1. hexagonal close-packed lutetium: PBEsol crystal density 10.59 g cm⁻³, mean nearest-neighbor separation 3.332 Å, lattice parameter a 3.441 Å, unit-cell parameter c 5.349 Å, ⟨d⟩ from the Lu site to its 12 NNs 3.387 Å [experiment: density = 9.84 g/cm³ (hexagonal, 298 K), a = 3.505, c = 5.549 Å (α, hP2, 298 K)]
2. Ga2AlN3 (space group I-4m2): PBEsol crystal density 5.208 g cm⁻³, mean nearest-neighbor separation 1.921 Å, lattice parameter a 3.156 Å, unit-cell parameter c 13.34 Å, ⟨d⟩ from the Ga site to its 4 NNs 1.947 Å
3. purple plague (AuAl2) (space group Fm-3m): PBEsol crystal density 7.704 g cm⁻³, mean nearest-neighbor separation 2.599 Å, lattice parameter a 6.003 Å, ⟨d⟩ from the Al site to its 4 NNs 2.599 Å [experiment: density = 7.71 g/cm³ (fcc, X-ray density from lattice constant), a = 6 Å (face-centred cubic)]
4. ordered ScSe0.25S0.75 (space group Pm-3m): PBEsol crystal density 4.167 g cm⁻³, mean nearest-neighbor separation 2.605 Å, lattice parameter a 5.210 Å, average distance from S to its 6 nearest neighbors 2.605 Å, average distance from Se to its 6 nearest neighbors 2.605 Å
5. 3C-silicon carbide, biaxially strained by +1% in the (001) plane: PBEsol crystal density 3.163 g cm⁻³, mean nearest-neighbor separation 1.898 Å, minimum distance from Si to its nearest neighbors 1.898 Å, longest Si–neighbour distance in the first coordination sphere 1.898 Å, strain along the (001) plane normal -0.725 % [experiment: unstrained SiC (3C, F-43m): density = 3.2 g/cm³ (300 K)]
6. C15 Pt2La (space group Fd-3m): PBEsol crystal density 15.11 g cm⁻³, mean nearest-neighbor separation 2.897 Å, lattice parameter a 7.749 Å, ⟨d⟩ from the Pt site to its 6 NNs 2.740 Å [experiment: a = 7.776 Å (C15)]
7. SrSb (space group P-62m): PBEsol crystal density 4.832 g cm⁻³
8. hcp hafnium: PBEsol crystal density 13.70 g cm⁻³, mean nearest-neighbor separation 3.095 Å, lattice parameter a 3.162 Å, unit-cell parameter c 4.999 Å, ⟨d⟩ from the Hf site to its 12 NNs 3.128 Å [experiment: density = 13.1 g/cm³ (α, 300 K), a = 3.2, c = 5.06 Å (hcp, 293 K)]
9. wurtzite cadmium telluride: PBEsol crystal density 5.821 g cm⁻³, mean nearest-neighbor separation 2.811 Å, lattice parameter a 4.585 Å, unit-cell parameter c 7.520 Å, ⟨d⟩ from the Cd site to its 4 NNs 2.812 Å [experiment: density = 5.9 g/cm³ (wurtzite, 300 K), a = 4.57, c = 7.47 Å]
10. ThCr2Si2-type Co2ScSi2: PBEsol crystal density 5.486 g cm⁻³, mean nearest-neighbor separation 2.352 Å, lattice parameter a 3.730 Å, unit-cell parameter c 9.528 Å, ⟨d⟩ from the Sc site to its 16 NNs 2.958 Å
11. LiNi2Si (space group Fm-3m): PBEsol crystal density 6.157 g cm⁻³, mean nearest-neighbor separation 2.372 Å, lattice parameter a 5.478 Å, ⟨d⟩ from the Si site to its 8 NNs 2.372 Å
12. Sr2ZnN2 (space group I4/mmm): PBEsol crystal density 4.794 g cm⁻³, mean nearest-neighbor separation 2.102 Å, lattice parameter a 3.826 Å, unit-cell parameter c 12.71 Å, ⟨d⟩ from the Sr site to its 5 NNs 2.673 Å [experiment: a = 3.857, c = 12.935 Å (diffraction)]
13. ordered Rb0.25K0.75F (space group Pm-3m): PBEsol crystal density 2.967 g cm⁻³, mean nearest-neighbor separation 2.692 Å, lattice parameter a 5.383 Å, average distance from K to its 6 nearest neighbors 2.692 Å, average distance from Rb to its 6 nearest neighbors 2.692 Å
14. Li3La (space group Pm-3m): PBEsol crystal density 2.530 g cm⁻³, mean nearest-neighbor separation 3.334 Å, lattice parameter a 4.715 Å, average distance from La to its 12 nearest neighbors 3.334 Å, average distance from Li to its 12 nearest neighbors 3.334 Å
15. antifluorite rubidium telluride: PBEsol crystal density 3.301 g cm⁻³, mean nearest-neighbor separation 3.654 Å, lattice parameter a 8.438 Å, average distance from Rb to its 4 nearest neighbors 3.654 Å [experiment: a = 8.49 Å (powder); Rb2Te (phase not stated): density = 3.62 g/cm³ (pycnometric)]
16. RhGa (space group P213): PBEsol crystal density 10.34 g cm⁻³, mean nearest-neighbor separation 2.506 Å, lattice parameter a 4.805 Å, ⟨d⟩ from the Rh site to its 13 NNs 2.750 Å